Computed values

Crystal, Space group, System, Theory, Remark, Result, experiment
Sn2Ge2SSe3, R-3m, +0.8% biaxial strain in the (0001) plane, DFT (PBEsol), -, lattice constant a 4.046 Å; lattice constant c 39.39 Å; density 5.812 g/cm³; mean distance to the nearest neighbour 2.831 Å; shortest distance from Se to its first shell of neighbours 2.806 Å; longest distance from Se to its first shell of neighbours 2.950 Å, -
nickel monosilicide (NiSi), Pmmn, +2.4% uniaxial strain along [010], DFT (LDA), -, lowest optical phonon at the zone centre (negative if imaginary) 188.5 cm⁻¹, -
BaCa2F6, P-3m1, P-3m1 order with 17% unlike pairs, DFT (PBEsol), -, energy relative to the P-3m1 order with 33% unlike pairs -3.909 meV/atom, -
NiCoB2, Pmn21, -, AM05, -, density of states within about 0.2 eV of the Fermi level 0.464 states/eV per atom, -
cubic cadmium(II) telluride, -, -, SevenNet-0 (machine-learned potential), -, volume 36.4 Å³ per atom, volume = 34.01 Å³/atom (diffraction)
ordered InP0.6As0.4, Cm, -1.5% uniaxial strain along [001], DFT (r2SCAN), -, volume 26.6 Å³ per atom, -
Al3NP2, C222, -1% uniaxial strain along [100], DFT (PBEsol), -, volume 16.4 Å³ per atom, -
La2VAlO6, P4/mmm, -, DFT (PBE), -, volume 11.6 Å³ per atom, -
PbCdSeTe, R3m, -, DFT (r2SCAN), -, lattice constant a 4.329 Å; lattice constant c 21.20 Å; density 7.618 g/cm³; mean distance to the nearest neighbour 2.987 Å; shortest distance from Pb to its first shell of neighbours 3.103 Å; longest distance from Pb to its first shell of neighbours 3.213 Å, -
silicon diphosphate (SiP2O7), P63/m, -1% biaxial strain in the (0001) plane, DFT (PBEsol), -, theoretical band gap 6.07 eV, -
ScInAl4N6, Cm, +3% biaxial strain in the (001) plane, mBJ, -, theoretical smallest direct gap 3.397 eV, -
cubic perovskite YAlO3, Pm-3m, at 5 GPa, DFT (PBEsol), -, volume 9.8 Å³ per atom, YAlO3 (P63/mmc) at ambient pressure: volume = 12.34 Å³/atom (diffraction)
SrInVO4, I4mm, at 2.5 GPa, PET-OMat-S (machine-learned potential), -, volume 13.1 Å³ per atom, -
PtSSe, P1, -, PBE+D3(BJ), -, volume 18.7 Å³ per atom, -
ScIn2AlO6, R3, -, DFT (PBE), -, theoretical band gap 2.89 eV, -
CaPb3, Pm-3m, -, DFT (LDA), doubtful, density of states within about 0.2 eV of the Fermi level 0.318 states/eV per atom; mean Fermi velocity 5.740 10⁵ m/s, -